Computed values

According to PBE+SOC, selenium (space group Pm3̄m) has a density of states within about 0.2 eV of the Fermi level of 0.532 states/eV per atom and a mean Fermi velocity of 14.67 10⁵ m/s.
At the LAK level, BeO₄Te (space group I4̄) shows a bulk modulus of 25 GPa.
According to r²SCAN, LuO₇Si₂Y (space group C2) (cell parameters taken from LuScSi₂O₇) has a mean distance to the nearest neighbour of 1.708 Å and a mean distance from the Y site to its 6 nearest neighbours of 2.223 Å.
According to GGA-PBEsol, Ag₂F₅Li₃ (space group Immm) (+1.6% biaxial strain in (001), no Poisson relaxation) has a mean distance to the nearest neighbour of 2.064 Å, a shortest distance from Ag to its first shell of neighbours of 2.332 Å and a longest distance from Ag to its first shell of neighbours of 2.609 Å.
At the GGA-PBE level, ScB5P6 (space group Amm2) (remark: doubtful: it includes the strain energy of another functional's geometry) shows an energy of formation of 0.2 eV per atom.
At the GGA-PBEsol level, titanium monosilicide (space group Cmmm) (-1.2% axial strain in the [001] direction) shows a density of states within about 0.2 eV of the Fermi level of 0.571 states/eV per atom, a mean Fermi velocity of 4.574 10⁵ m/s, an energy relative to the unstrained cell of 1.234 meV/atom and a uniaxial stress, positive in tension of -2.182 GPa.
At the PET-OMAD-S (machine-learned potential) level, a 2D sheet of SeTeW (cell parameters taken from WTeS) (remark: without LO-TO splitting) shows a top optical phonon of 288 cm⁻¹.
At the GGA-PBEsol level, ZrSiC2 (space group P3m1) shows an energy of formation of 0.0 eV per atom.
According to PBE+D3(BJ), ordered Hf₀.₇₅Zr₀.₂₅Se₁.₅Te₀.₅ (space group Pm) has a volume of 26 Å³ per atom.
At the GGA-PBEsol level, HfN₅Nb₂Zr₂ (space group Cm) (-3% axial strain in the [010] direction) shows a longest distance from Hf to its first shell of neighbours of 2.294 Å and a mean transverse strain of 0.856 %.
At the MACE-MPA-0 (machine-learned potential) level, Ag₄Ni₃ (space group I4/mmm) shows a lowest optical phonon at the zone centre (negative if imaginary) of 51.47 cm⁻¹.
Experimentally, unstrained CdCr2Se4 (Fd-3m) has a volume of 22.12 Å³/atom (diffraction). According to CHGNet 0.3.0 (machine-learned potential), cadmium chromium selenide spinel (+2% axial strain in the [111] direction) has a volume of 23 Å³ per atom.
According to GGA-PBEsol, CrMn5GaGe (space group Amm2) (+1.8% shear strain between [001] and [010]) (remark: doubtful) has a mean distance to the nearest neighbour of 2.437 Å, a shortest distance from Mn to its first shell of neighbours of 2.399 Å and a longest distance from Mn to its first shell of neighbours of 2.699 Å.
According to r²SCAN, AlAsPTl (space group P3m1) has an energy of formation of -0.2 eV per atom.
At the r²SCAN level, Br₂ClCsPb (space group P4/mmm) ((100) in-plane biaxial strain of -1.6%) shows a hole mass (harmonic mean over directions) of 0.173 m_e, an energy relative to the unstrained cell of 4.360 meV/atom and a mean in-plane stress, positive in tension of -1.050 GPa.
Experiment gives Ti2O3 (R-3c) a formation enthalpy of -1520.9 kJ/mol, or -3.1526 eV/atom (β, 298 K). At the GGA-PBEsol level, corundum-type titanium(III) oxide (space group R3̄c) (remark: doubtful: it includes the strain energy of another functional's geometry) shows an energy of formation of -3.0 eV per atom.
At the GGA-PBEsol level, AlN₆Nb₄V (space group P3m1) shows a volume of 10 Å³ per atom.
According to SevenNet-l3i5 (machine-learned potential), CHfNZr (space group P4/mmm) has an elastic constant C44 of 129.6 GPa, a Poisson's ratio (Hill average) of 0.258, a longitudinal speed of sound in a polycrystal of 6.774 km/s, a transverse speed of sound in a polycrystal of 3.872 km/s and an elastic Debye temperature of 553.0 K.
At the GGA-PBEsol level, MoS₈TaV₂ (space group P6̄m2) ((0001) in-plane biaxial strain of +0.75%) shows a net moment of 0.1 μB per atom.
According to GLLB-SC, potassium hexabromoselenate (space group Fm3̄m) (+1% axial strain in the [111] direction) (remark: doubtful) has a hole mass (harmonic mean over directions) of 1.907 m_e.
According to r²SCAN+rVV10, CaAl2HfO6 (space group P4/mmm) has an energy of formation of -3.3 eV per atom.
At the DFT-LDA level, PbS₂Zn (space group R3̄m) shows a bulk modulus of 31 GPa.
According to PBE+D3(BJ), NbS₅Se₃W₃ (space group Pm) ((001) in-plane biaxial strain of +1.5%) has an energy relative to the unstrained cell of 6.057 meV/atom and a mean in-plane stress, positive in tension of 3.595 GPa.
According to GGA-PBE, SrEuAl8 (space group Cmmm) (-3% biaxial strain in the (001) plane) has a longest distance from Eu to its first shell of neighbours of 3.491 Å and a strain normal to the (001) plane of 2.690 %.
At the GGA-PBEsol level, ordered In₀.₅Sc₀.₅N (space group I4̄2d) shows a volume of 15 Å³ per atom.
According to GGA-PBE, BiGeMg₁₀ (space group C2) ((001) in-plane biaxial strain of +2.4%) has a longest distance from Bi to its first shell of neighbours of 3.329 Å and a strain normal to the (001) plane of -2.419 %.
According to GGA-PBEsol, C₂CrMo (space group P6₃/mmc) ((0001) in-plane biaxial strain of -1%) has a lattice constant a of 2.766 Å, a lattice constant c of 10.92 Å, a density of 7.894 g/cm³, a mean distance to the nearest neighbour of 2.065 Å, a shortest distance from Cr to its first shell of neighbours of 2.028 Å and a longest distance from Cr to its first shell of neighbours of 2.028 Å.
According to GGA-PBEsol, NiSi₄Ta₃ (space group Pm) ((001) in-plane biaxial strain of -1.5%) has a lattice constant a of 4.821 Å, a lattice constant b of 3.687 Å, a lattice constant c of 6.574 Å, a density of 10.32 g/cm³, a mean distance to the nearest neighbour of 2.382 Å and a shortest distance from Ni to its first shell of neighbours of 2.192 Å.
According to r²SCAN, Bi₃SbY₄ (space group Pm3̄m) (shear strain of +3% between the [110] and [001] directions) (remark: without LO-TO splitting) has a top optical phonon of 152 cm⁻¹.
According to DFT-LDA, AlCoRu (space group Cmcm) ((001) in-plane biaxial strain of +3%) has a net moment of 0.6 μB per atom.
According to BLYP, beta-cobalt aluminide (at p = 2.5 GPa) has a volume of 12 Å³ per atom.
At the AM05 level, SnSiO4 (space group P21) (remark: doubtful: it includes the strain energy of another functional's geometry) shows an energy of formation of -1.9 eV per atom.